First-principles data

* (0001)-oriented corundum-type In₂O₃ surface, 7.4 Å thick: PBE average nearest-neighbor distance 2.082 Å, slab thickness d between the centres of the outermost atoms 4.955 Å, shortest interatomic contact 2.003 Å
* tetragonal VTiC₂ [P4/mmm, #123], scandium atom occupying a titanium lattice site (Sc_Ti), 1 out of 8: PBEsol a-axis lattice constant 2.987 Å, unit cell dimension c 4.204 Å, average distance from the impurity site to the 6 nearest atoms 2.154 Å, change in average atomic volume 1.163 %
* trigonal Zn₂SSe [P3m1, #156], chlorine atom occupying a selenium lattice site (Cl_Se) (site 2 of 2), 1 out of 8: LDA (remark: doubtful: it includes the strain energy of another functional's geometry) substitution energy 1.11 eV
* Ti₂CGe MAX phase, molybdenum atom occupying a titanium lattice site (Mo_Ti), 1 out of 16: PET-OMAD-S (machine-learned potential) substitution energy 1.09 eV
* monoclinic SnSi₃CGe₃ [Cm, #8]: r2SCAN directionally averaged hole effective mass (harmonic mean) 0.194 m_0
* orthorhombic Pd₂LaGe₂ [Fmmm, #69], aluminum atom occupying a germanium lattice site (Al_Ge), +1.6% biaxial strain in the (110) plane (indexed on the ordered cell), 25% Al doping: PBE density of states within about 0.4 eV of the Fermi energy 0.646 states/eV per atom
* orthorhombic Li₂GeO₃ [Cmc2₁, #36]: PW91 calculated electronic band gap 3.35 eV; vs experimental value: optical gap = 6.0 eV
* (110)-oriented tetragonal SiO₂ surface [I-4, #82], 18.8 Å thick: PBE ionization potential 8.11 eV; vs experimental value: SiO2 (amorphous): ionisation energy = 9.4 eV
* CdI2-type FeBr₂, 2D sheet, 5-layer stack: PBE density of states within about 0.2 eV of the Fermi energy 0.865 states/eV per atom, DOS spin polarization near EF -100 %, largest atomic spin magnetic moment 3.384 μ_B
* MoS₂, neutral molybdenum-site vacancy (V_Mo) in a sheet, 36-atom simulation cell, biaxially strained in-plane by +1.2%: LDA ionization potential 5.87 eV
* (001)-oriented monoclinic NaSb surface [P2₁/c, #14], 16.7 Å thick: PBE average nearest-neighbor distance 3.064 Å, slab thickness d between the centres of the outermost atoms 15.24 Å, shortest interatomic contact 2.893 Å
* (11-20)-oriented rhombohedral TiHfSi₂ surface [R-3m, #166], 7.6 Å thick: r2SCAN (remark: doubtful: it includes the strain energy of another functional's geometry) surface energy σ 1.88 J/m²
* (010)-oriented orthorhombic TiGeSi surface [Fdd2, #43], 6.5 Å thick: PET-OMat-S (machine-learned potential) surface energy σ 1.53 J/m²
* L12 PtFe₃, cobalt atom occupying an iron lattice site (Co_Fe), x_Co = 4.17%: PBE a-axis lattice constant 3.730 Å, average distance from the impurity site to the 12 nearest atoms 2.606 Å, change in average atomic volume -0.158 %
* (11-20)-oriented trigonal Si₂CGe surface [P3m1, #156], 5.2 Å thick: optB88-vdW density of states within about 0.2 eV of the Fermi energy 0.489 states/eV per atom
* monoclinic SnMgO₂ [P2₁/m, #11]: r2SCAN calculated electronic band gap 2.02 eV
* (110)-oriented rock salt SrO surface, 7.2 Å thick: LDA (remark: doubtful: it includes the strain energy of another functional's geometry) surface energy σ 1.30 J/m²
* hexagonal Si₂GeSn [P-6m2, #187], bismuth atom occupying a tin lattice site (Bi_Sn), 1 out of 8: PBE (remark: doubtful: it includes the strain energy of another functional's geometry) substitution energy 0.88 eV
* θ-TaN [P-6m2, #187], neutral tantalum-site vacancy (V_Ta), supercell of 36 atoms: r2SCAN+SOC density of states within about 0.4 eV of the Fermi energy 0.161 states/eV per atom
* TiTa [Cmmm], (010) surface, 18.6 Å film: vdW-DF-cx work function Φ 4.67 eV
* Al₂ZnO₄ spinel, silicon atom occupying an aluminum lattice site (Si_Al), x_Si = 25%: LDA calculated max. energy gap near EF 3.131 eV, calculated HOMO-LUMO energy gap ΔEHL 0.000 eV
* tetragonal ZrHfSi₂O₈ [I-4m2, #119], neutral antisite zirconium on the silicon sublattice (Zr_Si) (site 1 of 2), 36-atom supercell, elemental reference states: PBEsol defect formation enthalpy ΔHf 1.65 eV
* ZrTiTe4 [P2/m]: PBE+D3(BJ) volume 26.8 Å³/atom
* rhombohedral Bi₂AgIrLu₂ [R3m, #160], neutral antisite lutetium on the silver sublattice (Lu_Ag), 24-atom supercell, elemental reference states: PBEsol defect formation enthalpy ΔHf 2.63 eV
* monoclinic InGaScN₃ [Pm, #6]: RPBE (remark: doubtful) directionally averaged hole effective mass (harmonic mean) 0.644 m_0
* NbC, (110) surface slab, around 13 angstroms thick, outermost niobium swapped out for tungsten: r2SCAN work function Φ 4.69 eV
* orthorhombic InScYN₃ [Imm2, #44], titanium atom occupying an indium lattice site (Ti_In), 1 out of 9: r2SCAN substitution energy -3.09 eV
* AlRu [R-3m]: PBEsol ρ0λ along c 5.473 10⁻¹⁶ Ω m²
* monoclinic SnZrS₂Se₂ [P2/m, #10], 2D sheet, 1L: PBE+D3(BJ) (remark: doubtful) density of states within about 0.2 eV of the Fermi energy 0.143 states/eV per atom
* half-Heusler NiLuSb [F-43m, #216]: r2SCAN+rVV10 conduction-band effective mass 0.69 m_0
* tetragonal AlGaSb₂ [P-4m2, #115]: PET-OMat-S (machine-learned potential) elastic stiffness c44 37.54 GPa, Poisson's ratio (Hill) 0.245, longitudinal sound velocity vl (polycrystalline) 4.321 km/s, transverse acoustic velocity vT in polycrystalline form 2.511 km/s, Debye temperature derived from elastic moduli 266.6 K
* trigonal AlGa₅As₅Sb [P3m1, #156], germanium atom occupying an arsenic lattice site (Ge_As) (site 1 of 5), x_Ge = 20%: PBEsol calculated HOMO-LUMO energy gap ΔEHL 0.000 eV